Simulation summary

formula & space group & theory & remark & result & experiment \\
\hline
cesium hexafluorobismuthate & R$\bar{3}$, rhombohedral & HSE06 & - & calculated least direct gap 5.56 eV; calculated band gap with spin-orbit coupling 5.39 eV; calculated least direct gap with spin-orbit coupling 5.58 eV & - \\
Sr$_2$MgS$_3$ & P$\bar{3}$m1, trigonal & HSE06 & - & calculated least direct gap 4.08 eV; calculated band gap with spin-orbit coupling 3.46 eV & - \\
AlSeBr$_7$ & Pc, monoclinic & HSE06 & - & calculated least direct gap 3.17 eV; calculated band gap with spin-orbit coupling 3.06 eV & - \\
CsK$_2$MnBr$_5$ & I4/mcm, tetragonal & HSE06 & - & calculated least direct gap 4.94 eV & - \\
CsDyMnS$_3$ & Cmcm, orthorhombic & HSE06 & 4f levels left out & calculated least direct gap 3.17 eV & - \\
Rb$_3$TlMn$_2$Br$_8$ & P$\bar{3}$m1, trigonal & HSE06 & - & calculated least direct gap 4.49 eV; calculated band gap with spin-orbit coupling 4.18 eV & - \\
AcCuZnP$_2$ & P3m1, trigonal & HSE06 & - & calculated least direct gap 1.28 eV; calculated band gap with spin-orbit coupling 0.59 eV; calculated least direct gap with spin-orbit coupling 1.26 eV & - \\
FrYSe2 & R-3m & r²SCAN+rVV10 & - & calculated least direct gap 2.59 eV; calculated band gap with spin-orbit coupling 2.00 eV; calculated least direct gap with spin-orbit coupling 2.47 eV & - \\
AgSbS & Pnma & HSE06 & - & calculated least direct gap 0.86 eV; calculated band gap with spin-orbit coupling 0.70 eV; calculated least direct gap with spin-orbit coupling 0.79 eV & - \\
Ra$_2$GdTaO$_6$ & Fm$\bar{3}$m, cubic & r2SCAN & - & calculated least direct gap 3.87 eV; calculated band gap with spin-orbit coupling 3.72 eV & - \\
Cr3SBr7 & P3m1 & HSE06 & - & calculated least direct gap 2.72 eV & - \\
NaAl(PO$_4$)F & C2/c, monoclinic & HSE06 & - & calculated least direct gap 7.75 eV; calculated band gap with spin-orbit coupling 7.75 eV & - \\
C$_{12}$H$_{20}$N$_{14}$Ni & P$\bar{1}$, triclinic & HSE06 & - & calculated least direct gap 3.31 eV & - \\
SrAg(SO$_4$)$_2$ & P$\bar{1}$, triclinic & HSE06 & - & calculated least direct gap 2.15 eV & - \\
Rb2BaO2 & P-3m1 & HSE06 & - & calculated least direct gap 2.83 eV; calculated band gap with spin-orbit coupling 2.40 eV & - \\
U$_2$O$_3$Cl$_4$ & C2/m, monoclinic & r²SCAN+rVV10 & - & calculated least direct gap 1.30 eV; calculated band gap with spin-orbit coupling 1.01 eV & - \\
C12H22CdN4O14 & P-1 & HSE06 & - & calculated least direct gap 4.37 eV; calculated band gap with spin-orbit coupling 4.36 eV & - \\
Zn2FeSbO6 & R3 & HSE06 & - & calculated least direct gap 3.77 eV; calculated band gap with spin-orbit coupling 3.62 eV & - \\
HfBr2Cl6 & C2/c & r²SCAN+rVV10 & - & calculated least direct gap 2.60 eV; calculated band gap with spin-orbit coupling 2.44 eV & - \\
monoclinic UK3Se4 & P2/c & HSE06 & - & calculated least direct gap 2.19 eV & - \\
Li$_2$MgUS$_4$ & P2/m, monoclinic & HSE06 & - & calculated least direct gap 2.21 eV & - \\
LiAlOS & Pmc2$_1$, orthorhombic & HSE06 & - & calculated least direct gap 5.79 eV; calculated band gap with spin-orbit coupling 5.14 eV & - \\
RbKCoO$_3$ & P2$_1$/m, monoclinic & r²SCAN+U & - & calculated least direct gap 1.02 eV & - \\
C$_{10}$H$_{10}$N$_2$O$_2$S & Cc, monoclinic & r²SCAN+rVV10 & - & calculated least direct gap 3.55 eV & - \\
ferrous metasilicate & Pbca, orthorhombic & HSE06 & - & calculated least direct gap 3.22 eV & - \\
SrSiN$_2$ & C2/c, monoclinic & HSE06 & - & calculated least direct gap 3.62 eV; calculated band gap with spin-orbit coupling 3.62 eV & SrSiN2 (P21/c): band gap 4.2 eV (powder, diffuse reflectance) \\
double antiperovskite Na$_6$OSI$_2$ & - & HSE06 & - & calculated least direct gap 3.46 eV; calculated band gap with spin-orbit coupling 3.38 eV; calculated least direct gap with spin-orbit coupling 3.38 eV & - \\
SmMoO$_4$ & C2/c, monoclinic & HSE06 & 4f levels left out & calculated least direct gap 1.38 eV & - \\
Mg6SiO8 & Fm-3m & GW (G₀W₀@r²SCAN) & - & calculated least direct gap 8.45 eV; quasiparticle weight at valence top 0.82; quasiparticle weight at conduction bottom 0.87 & - \\
BiInS3 & P21/m & HSE06 & - & calculated least direct gap 2.17 eV; calculated band gap with spin-orbit coupling 1.40 eV; calculated least direct gap with spin-orbit coupling 1.53 eV & BiInS3 (Pnma): band gap 1.3 eV (film, 500 nm, optical absorption) \\
MgAlBO4 & Pnma & HSE06 & - & calculated least direct gap 8.38 eV; calculated band gap with spin-orbit coupling 8.26 eV & - \\
C3H10N2O2 & Pna21 & r²SCAN+rVV10 & - & calculated least direct gap 5.20 eV & - \\